{"compound": "ordered Si0.5Sn0.5", "space_group": "C2/c", "method": "MS-PBEl", "calculated Eg [eV]": 0.50}
{"compound": "Tl3TeI", "space_group": "C2/m", "method": "r²SCAN+rVV10", "calculated Eg [eV]": 0.67}
{"compound": "Al3Rh2", "space_group": "P-3m1", "method": "PBEsol+DMFT", "calculated Eg [eV]": 0.00}
{"compound": "Sc2PbSnO6", "space_group": "R3", "method": "HSE06 hybrid DFT", "calculated Eg [eV]": 3.56}
{"compound": "Ga2Al3P4As", "space_group": "Imm2", "method": "evGW0@r²SCAN", "calculated Eg [eV]": 2.18}
{"compound": "AlSbSiSe", "space_group": "P3m1", "method": "RS-DDH", "calculated Eg [eV]": 1.51}
{"compound": "Sr2Au", "space_group": "Fm-3m", "system": "cell parameters taken from Ba2Au", "method": "DFT-LDA", "calculated Eg [eV]": 0.00}
{"compound": "Hf2N2AtBr", "space_group": "C2/c", "method": "rVV10", "calculated Eg [eV]": 1.90}
{"compound": "Hf3SnO8", "space_group": "I-42m", "system": "+3.6% equibiaxial strain in (001), other strain components zero", "method": "DD-RSH-CAM", "calculated Eg [eV]": 6.03}
{"compound": "BaLa2Pt", "space_group": "R3m", "system": "cell parameters taken from BaLa2Co", "method": "r2SCAN meta-GGA", "calculated Eg [eV]": 0.00}
{"compound": "ZnB2O4", "space_group": "C2/c", "method": "DFT (PBEsol)", "calculated Eg [eV]": 4.43}
{"compound": "ScPtCd", "space_group": "I4mm", "system": "cell parameters taken from ScPtAu", "method": "TM", "calculated Eg [eV]": 0.00}
{"compound": "CdAlGaSe3Te", "space_group": "P1", "system": "+3% equibiaxial strain in (100), other strain components zero", "method": "HSE06 hybrid DFT", "calculated Eg [eV]": 2.37}
{"compound": "LaRhTe", "space_group": "F-43m", "system": "cell parameters taken from ScRhTe", "method": "HSE06 hybrid DFT", "calculated Eg [eV]": 1.28}
{"compound": "Y2ZrCu3", "space_group": "P-3m1", "method": "N12", "calculated Eg [eV]": 0.00}
{"compound": "Pd3Ga2", "space_group": "I4/mmm", "method": "DFT-LDA", "calculated Eg [eV]": 0.00}
{"compound": "indium monosulfide", "space_group": "R-3m", "method": "MN12-SX", "calculated Eg [eV]": 1.22, "measured": "InS (Pnnm): band gap = 1.9 eV (single crystal, 300 K, optical measurements)"}
{"compound": "Ir2CdAl", "space_group": "P4/mmm", "system": "cell parameters taken from Ir2ZnAl", "method": "WC", "calculated Eg [eV]": 0.00}
{"compound": "IrAgIn2", "space_group": "Pmmm", "method": "HSE06 hybrid DFT", "calculated Eg [eV]": 0.00}
{"compound": "HgO", "space_group": "P3221", "method": "HSE06+D3(BJ)", "calculated Eg [eV]": 2.15, "measured": "HgO (Pnma): band gap = 1.9 eV (powder)"}
{"compound": "Ca2Rh", "space_group": "I4/mmm", "method": "HSE06 hybrid DFT", "calculated Eg [eV]": 0.00}
{"compound": "NbCuSn", "space_group": "P6_3/mmc", "method": "HSE06 hybrid DFT", "calculated Eg [eV]": 0.00}
{"compound": "ScAlN2", "space_group": "R3m", "system": "at 12 GPa", "method": "TPSS", "calculated Eg [eV]": 3.01}
{"compound": "In2Sb2S3Se3", "space_group": "R3m", "system": "(0001) plane strained biaxially by -2%", "method": "rVV10", "calculated Eg [eV]": 0.72}
{"compound": "Zr3SSe5", "space_group": "P3m1", "method": "mTASK", "calculated Eg [eV]": 1.22}
{"compound": "Sr4Zn", "space_group": "I4/m", "method": "HSE06 hybrid DFT", "calculated Eg [eV]": 0.00}
{"compound": "Sc4In3N7", "space_group": "R-3m", "method": "HSE06 hybrid DFT", "calculated Eg [eV]": 1.55}
{"compound": "BeZn4S4Te", "space_group": "R3m", "method": "MGGAC", "calculated Eg [eV]": 1.30}
{"compound": "magnesium metavanadate", "space_group": "C2/m", "system": "(010) plane strained biaxially by -0.8%", "method": "HSE06 hybrid DFT", "calculated Eg [eV]": 4.28}
{"compound": "NiCo2SiGe", "space_group": "P-6m2", "system": "at 3 GPa", "method": "r2SCAN meta-GGA", "calculated Eg [eV]": 0.00}
{"compound": "AgCNTe", "space_group": "Cm", "method": "DFT (PBEsol)", "remark": "doubtful: it relaxed to a cell whose proportions differ from the given one's by over 8%", "calculated Eg [eV]": 1.69}
{"compound": "LaInAl3", "space_group": "I4mm", "method": "HSE06 hybrid DFT", "calculated Eg [eV]": 0.00}